Simulation summary

DFT (PBEsol) gives rhombohedral B$_2$NP in #160 ([0001] axis strained by +2.4%, remaining dimensions unchanged) (remark: without LO-TO splitting) a highest optical phonon frequency at Γ of 929 1/cm.
DFT (LDA) predicts that Ga2NP in P-4m2 (remark: without LO-TO splitting) has a highest optical phonon frequency at Γ of 506 1/cm.
PET-OMat-S (machine-learned potential) predicts that monoclinic N$_8$Sc$_7$Y in #12 (remark: without LO-TO splitting) has a highest optical phonon frequency at Γ of 625 1/cm.
DFT (PBEsol) gives cubic In$_3$Lu in #221 (remark: without LO-TO splitting) a highest optical phonon frequency at Γ of 144 1/cm.
In the lab, SiC (F-43m) shows a highest zone-centre phonon of 797.5 cm⁻¹ (3C (zinc blende), 292 K, FTIR reflectance). DFT (LDA) predicts that 3C-SiC in F-43m (remark: without LO-TO splitting) has a highest optical phonon frequency at Γ of 803 1/cm.
In the lab, GeO2 (rutile-type, P42/mnm) shows a highest zone-centre phonon of 873 cm⁻¹ (300 K, micro-Raman spectroscopy). PET-OMat-S (machine-learned potential) predicts that orthorhombic GeO$_2$ in #20 (remark: without LO-TO splitting) has a highest optical phonon frequency at Γ of 1008 1/cm.
MACE-MPA-0+D3(BJ) (machine-learned potential) predicts that orthorhombic BInN$_2$ in #31 (remark: without LO-TO splitting) has a highest optical phonon frequency at Γ of 826 1/cm.
PET-OMat-S (machine-learned potential) gives tetragonal Al$_{10}$MoTi$_5$ in #99 (remark: without LO-TO splitting) a highest optical phonon frequency at Γ of 343 1/cm.
SevenNet-l3i5 (machine-learned potential) predicts that rhombohedral ordered Ge$_{0.2}$Si$_{0.8}$C in #160 (remark: without LO-TO splitting) has a highest optical phonon frequency at Γ of 868 1/cm.
In the lab, Te (P3221) shows a highest zone-centre phonon of 140 cm⁻¹ (trigonal, 300 K, Raman scattering). PET-OMat-S+D3(BJ) (machine-learned potential) predicts that trigonal Te in P3221 (remark: without LO-TO splitting) has a highest optical phonon frequency at Γ of 135 1/cm.
DFT (PBEsol) gives stannite Cu2CdSnSe4 in I-42m (-1.6% biaxial strain in the (001) plane) (remark: without LO-TO splitting) a highest optical phonon frequency at Γ of 228 1/cm.
DFT (LDA) gives a sheet of MoSe2 (+1% biaxial strain in its plane) (remark: without LO-TO splitting) a highest optical phonon frequency at Γ of 359 1/cm.